Calculated properties

- SrAl2Si2 [P-3m1], +2% uniaxial strain along [0001]: GGA-PBEsol V/N 22.4 Å³/atom
- Fe2CoPd2Ni3 [C2/m, no. 12], +0.8% biaxial strain parallel to (010): GGA-PBEsol near-Fermi-level density of states (DOS, window half-width ≈ 0.2 eV) 0.742 states/eV per atom, near-EF spin polarization -62.58 %, maximum site-projected spin moment 2.958 μ_B, E_strained − E_unstrained 1.837 meV atom⁻¹
- Ga2ScIn3N6 [C2, no. 5]: HSE calculated band gap 1.95 eV
- Sr2SeSO6 [Pm, no. 6]: SevenNet-l3i5 (machine-learned potential) V/N 15.5 Å³/atom
- ordered CuCl0.25I0.75 [Cm, no. 8]: GGA-PBE CBM effective mass 0.16 m0
- HfNbV2S8 [P2/m, no. 10]: LDA (remark: doubtful: the cells may be in different spin or electronic states, so their differences needn't come from the stated change) formation energy per atom -1.11 eV/atom
- BaCuSnO4 [I4mm], at 8 GPa: GGA-PBEsol calculated band gap 0.00 eV
- zinc-blende AlAs [F-43m, no. 216], -3% biaxial strain parallel to (001): r²SCAN calculated smallest valence-to-conduction band gap at the same k-point 2.784 eV; vs experiment: unstrained AlAs (zincblende, F-43m): smallest direct gap = 3.14 eV (300 K, transmission)
- Zn2GaAl3O8 [Cm, no. 8]: LDA (remark: doubtful: it includes the strain energy of another functional's geometry) formation energy per atom -2.67 eV/atom
- Ce2ZrO6 [P-3m1, no. 164], +0.8% biaxial strain parallel to (0001): GGA-PBE orientationally averaged electronic relative permittivity εr,∞ 7.393, n∞ (orientational average) 2.719
- PtPd3Ni2Si3 [Amm2, no. 38], +2% uniaxial deformation along [001]: LAK near-Fermi-level density of states (DOS, window half-width ≈ 0.2 eV) 0.198 states/eV per atom
- CuGaSe2 [P63/mmc, no. 194]: PBE+U V/N 23.7 Å³/atom; vs experiment: CuGaSe2 (I-42d): volume = 21.76 Å³/atom (293 K, diffraction)
- Lu2YN3 [Immm, no. 71]: r²SCAN hole effective mass mh* harmonically averaged over directions 0.357 m0, GH 144.7 GPa, Young's modulus (Voigt–Reuss–Hill average) 342.4 GPa
- PbTiO3 [R3m, no. 160]: GGA-PBEsol (remark: doubtful) minimum optical phonon frequency ω_min at the Γ point (imaginary modes negative) 54.37 cm⁻¹
- Ti7NiSi8 [Cm, no. 8]: SCAN near-Fermi-level density of states (DOS, window half-width ≈ 0.4 eV) 0.457 states/eV per atom
- HfZrSe3Te [P3m1, no. 156], -0.5% biaxial strain parallel to (0001): r2SCAN+D3(BJ) unit-cell edge length a 3.796 angstrom, unit cell dimension c 12.71 angstrom, ρ_calc 6.641 g/cm3, mean nearest-neighbour distance 2.707 angstrom, minimum first-shell distance around Se 2.646 angstrom, longest Se–neighbour distance in the first coordination sphere 2.694 angstrom
- InI, free-standing 2D crystal: SCAN conduction band minimum below the vacuum level 2.54 eV
- KBiF4 [R-3m]: GGA-PBEsol calculated smallest valence-to-conduction band gap at the same k-point 4.623 eV
- InGaAlAs3 [P3m1, no. 156]: GGA-PBEsol V/N 24.6 Å³/atom
- Pb3HfZr2Se9 [P3m1, no. 156], at 2 GPa: r²SCAN unit-cell edge length a 7.327 angstrom, unit cell dimension c 9.291 angstrom, ρ_calc 6.509 g/cm3, mean nearest-neighbour distance 2.636 angstrom, minimum first-shell distance around Se 2.560 angstrom, longest Se–neighbour distance in the first coordination sphere 2.889 angstrom
- Ga4PAs3 [I-42m], -1.5% biaxial strain in the (001) plane: GFN1-xTB (tight binding) V/N 23.2 Å³/atom
- HfP2S6 [Fdd2, no. 43], +0.5% biaxial strain parallel to (001): GGA-PBE calculated smallest valence-to-conduction band gap at the same k-point 2.348 eV
- WZrO4 [P4/mmm]: LDA near-Fermi-level density of states (DOS, window half-width ≈ 0.4 eV) 0.546 states/eV per atom
- CdZnTe2 [P-4m2], -0.5% uniaxial strain along [100]: GGA-PBE V/N 33.2 Å³/atom
- Zr2Mo2C3Si [P63mc, no. 186], +1.5% uniaxial deformation along [1-100]: PET-MAD-S 1.6 (machine-learned potential) V/N 13.0 Å³/atom
- Hf2ZrSe6 [P-3m1], -0.8% biaxial strain in the (0001) plane: rev-vdW-DF2 E_strained − E_unstrained 1.421 meV atom⁻¹, avg. in-plane stress (+ = tension) -1.142 GPa
- B2NAs [Cmm2, no. 35]: HSE06@PBE calculated smallest valence-to-conduction band gap at the same k-point 1.121 eV
- Se [Pmc21, no. 26], at 1.5 GPa: PBE+D3(BJ) calculated band gap 0.00 eV; vs experiment: Se (P3121) at ambient pressure: band gap = 1.74 eV
- NaBiTeSe [P3m1], P3m1 order with 17% unlike pairs: GGA-PBE formation energy per atom -0.49 eV/atom
- NbAl5 [R-3c, no. 167]: GGA-PBE V/N 16.4 Å³/atom
- AlB3Sb4 [P-6m2, no. 187]: PBE+D3(BJ) V/N 24.2 Å³/atom
- WV2MoO10, free-standing 2D crystal, isotropic in-plane strain of +0.5%: GGA-PBE conduction band minimum below the vacuum level 5.44 eV